Calculated properties

Compound, Symmetry, System, Functional, Remark, Result, experiment
orthorhombic SnSi5Ge6, "Pmm2, #25", uniaxial strain ∥ [010]: +0.75%, LDA, -, "strain energy 0.542 meV atom⁻¹; σ (uniaxial, tension positive) 1.067 GPa", -
CoAuCu, P3m1, -, PW91, -, density of states within about 0.2 eV of the Fermi energy 0.869 states/eV per atom; maximum atom-resolved spin moment 1.795 μB, -
NbH, I4/mmm, -0.75% biaxial strain in the (001) plane, GGA-PBEsol, without LO-TO splitting, top zone-centre optical mode 1583 cm-1, -
trigonal Sr2TiNbSe6, "P-3m1, #164", -, GGA-PBE, -, Fermi-level density of states 0.148 states/eV per atom; elastic tensor component C11 69.55 GPa; elastic tensor component C12 36.77 GPa; elastic tensor component C13 19.80 GPa; elastic tensor component C33 98.73 GPa; elastic tensor component C44 -17.30 GPa, -
HgZnSTe, R3m, -, PET-OMat-S (machine-learned potential), -, bulk elastic modulus 44 GPa, -
tetragonal LaGaAs, "I-4m2, #119", "-3% (100) biaxial strain, out-of-plane dimension fixed", GGA-PBEsol, -, average nearest-neighbor distance ⟨d_NN⟩ 2.658 Å; minimum distance from As to its nearest neighbors 2.409 Å; maximum first-shell As–neighbour separation r_max 2.417 Å, -
Na2ZnHfO4, C2/m, -, GGA-PBEsol, -, average electron effective mass 0.36 m₀, -
ZnSnO3, R32, -, r²SCAN, doubtful: it includes the strain energy of another functional's geometry, ΔH_f -1.72 eV atom⁻¹, -
orthorhombic Nb4CN3, "Imm2, #44", uniaxial strain ∥ [010]: +1.2%, MACE-MPA-0 (machine-learned potential), -, atomic volume 11.2 A^3/atom, -
hexagonal Cu2Cd5, "P63/mmc, #194", uniaxial strain ∥ [0001]: +0.75%, r²SCAN, -, density of states within about 0.4 eV of the Fermi energy 0.245 states/eV per atom, -
trigonal Ag6Cr2MnF18, "P-3m1, #164", -, PBE+U, -, lattice parameter a 9.854 Å; unit-cell parameter c 4.796 Å, -
trigonal ordered WSe0.25Te1.75, "P3m1, #156", -, rev-vdW-DF2, -, lattice parameter a 3.505 Å; unit-cell parameter c 27.98 Å; ρ 9.523 g cm⁻³; average nearest-neighbor distance ⟨d_NN⟩ 2.707 Å, -
GaB3N2P2, P3m1, -, LDA, -, reciprocal of the direction-averaged inverse hole effective mass 0.402 m₀, -
lanarkite-type Pb2MoO5, -, uniaxial strain ∥ [010]: +2%, r²SCAN, -, "reciprocal of the direction-averaged inverse hole effective mass 2.280 m₀; strain energy 1.124 meV atom⁻¹; σ (uniaxial, tension positive) 1.184 GPa", -
cubic PbZrO3, Pm-3m, at 6 GPa, GGA-PBEsol, -, atomic volume 13.8 A^3/atom, "PbZrO3 (Pbam) at ambient pressure: volume 14.27 Å³/atom (100 K, diffraction)"
C7Sn, P3m1, -, GFN1-xTB (tight binding), -, density of states within about 0.2 eV of the Fermi energy 0.282 states/eV per atom, -